GGA-PBEsol gives RbTaSI3Cl (P1) (remark: doubtful) a reciprocal of the direction-averaged inverse hole effective mass of 1.370 m0.
PET-OMAD-S (machine-learned potential) predicts that ZnCd3Te3Se (R3m) (remark: without LO-TO splitting) has a top zone-centre optical mode of 182 cm⁻¹.
MACE-MPA-0 (machine-learned potential) gives Ru3Pt2Ni (P4/mmm) ((100) in-plane biaxial strain of +1.5%) an E_strained − E_unstrained of 9.181 meV atom⁻¹ and a half-trace of the in-plane stress tensor (compression negative) of 6.837 GPa.
HSE predicts that Ba2ScRuO6 (Fm-3m) (remark: not the ground state) has a V/N of 13.3 Å^3/atom.
r2SCAN+D3(BJ) predicts that AsN2F5 (Immm) has a lowest zone-centre optic mode frequency (negative when imaginary) of -83.78 cm⁻¹.
GGA-PBEsol gives ordered Sn1.5Ge1.5N4 (R-3m) a bulk modulus B_0 of 199 GPa.
GGA-PBEsol gives NbGa (Cmcm) a lowest zone-centre optic mode frequency (negative when imaginary) of 95.02 cm⁻¹.
SevenNet-0 (machine-learned potential) gives Sn2Ge9C (P3m1) (remark: doubtful: it relaxed to a cell whose proportions differ from the given one's by over 8%) a ΔH_f of 0.28 eV/atom.
GGA-PBEsol gives Au3NbSe2STe (Cm) a bulk modulus B_0 of 37 GPa.
r2SCAN+SOC gives TaNb2N3 (P31m) a V/N of 13.1 Å^3/atom.
r²SCAN predicts that Cd2Pb2SnS5 (R3m) has an elastic tensor component C33 of 97.46 GPa, an elastic tensor component C44 of 29.71 GPa, a ν_VRH of 0.328, a longitudinal sound velocity v_l (polycrystalline) of 3.959 km/s, an aggregate shear-wave velocity V_S of 2.005 km/s and a Debye temperature from elastic constants of 233.3 K.
PET-MAD-S 1.6 (machine-learned potential) gives In2Si2S3O3 (P1) (under uniaxial strain of +1% in the [001] direction) a V/N of 17.2 Å^3/atom.
PET-MAD-S 1.6 (machine-learned potential) gives ScPt2Ga (P63/mmc) a lowest zone-centre optic mode frequency (negative when imaginary) of 58.40 cm⁻¹.
GGA-PBEsol predicts that lithium cyanide (LiCN) (R3m) has a V/N of 14.0 Å^3/atom. As measured, LiCN (Pnma) has a volume of 17.69 Å³/atom (diffraction).
r²SCAN predicts that PtPd5GeSi2 (Amm2) has a V/N of 14.6 Å^3/atom.
LDA predicts that NiNbTe (P3m1) (keeping the NiSbTe lattice) has a mean density of states in a window of roughly ±0.2 eV centred on E_F of 1.618 states/eV per atom, a mean magnitude of the group velocity on the Fermi surface of 1.532 10⁵ m/s, a highest spin moment of any atom of 0.000 μB and a DOS spin polarization near E_F of 23.08 %.
GGA-PBEsol predicts that HgGaSe (P-6m2) has a V/N of 26.5 Å^3/atom.
r²SCAN predicts that AlHfIr2 (Fm-3m) (keeping the MgHfIr2 lattice) has a mean density of states in a window of roughly ±0.2 eV centred on E_F of 0.878 states/eV per atom, a mean magnitude of the group velocity on the Fermi surface of 3.177 10⁵ m/s, a direction-averaged Drude plasma frequency of 4.774 eV and a ⟨ρλ⟩ (orientational average) of 8.428 10⁻¹⁶ Ω m².
vdW-DF-cx predicts that AgCu2SbTe4 (I-42m) has a mean density of states in a window of roughly ±0.2 eV centred on E_F of 0.239 states/eV per atom.
MACE-MPA-0 (machine-learned potential) predicts that SrAu2AgZn2 (P-3m1) has a ΔH_f of -0.42 eV/atom.
GGA-PBEsol predicts that La2W4Pb3SiC2 (I4mm) has an elastic tensor component C33 of 123.1 GPa, an elastic tensor component C44 of 54.87 GPa, a maximum zone-centre phonon frequency ω_max of the modelled cell of 681.3 cm⁻¹, a ν_VRH of 0.270, a longitudinal sound velocity v_l (polycrystalline) of 4.189 km/s and an aggregate shear-wave velocity V_S of 2.351 km/s.
GGA-PBEsol gives Au2CdGeSe2Te2 (Fmm2) a mean density of states in a window of roughly ±0.2 eV centred on E_F of 0.140 states/eV per atom.
GGA-PBEsol gives Ga2AlBAs4 (I-42m) (remark: without LO-TO splitting) a top zone-centre optical mode of 578 cm⁻¹.
LDA gives PdAl2 (Fm-3m) ((001) in-plane biaxial strain of +3.6%) (remark: without LO-TO splitting) a top zone-centre optical mode of 321 cm⁻¹.
r2SCAN+D3(BJ) gives lanthanum orthoantimonate (LaSbO4) (I41/a) (remark: doubtful) a reciprocal of the direction-averaged inverse hole effective mass of 4.027 m0.
GFN1-xTB (tight binding) gives pyrite-type SiN2 (under uniaxial strain of +2% in the [111] direction) a V/N of 7.8 Å^3/atom.
GGA-PBEsol predicts that TiFe2Co2Au (Imm2) (remark: doubtful) has a theoretical energy gap of 0.00 eV.
LDA predicts that Ti5S2Se6Te2 (P3m1) (+1% biaxial strain in the (0001) plane) has a mean density of states in a window of roughly ±0.4 eV centred on E_F of 0.489 states/eV per atom.
GFN1-xTB (tight binding) gives RuO2 (P42/mnm) (-0.75% biaxial strain in the (001) plane) a lowest zone-centre optic mode frequency (negative when imaginary) of 155.3 cm⁻¹.
PET-OMAD-S (machine-learned potential) predicts that CaAgAs (I4/mmm) has a V/N of 21.3 Å^3/atom. In experiments on CaAgAs (P-62m), the volume is 21.32 Å³/atom (diffraction).
GW (G0W0 from r2SCAN) predicts that NaAgCdGeO4 (I-4) (keeping the NaAgCdPbO4 lattice) has a theoretical minimum direct energy gap of 2.199 eV.
HSE gives Ag2Zn2In2Se5S (P1) a theoretical energy gap of 0.98 eV.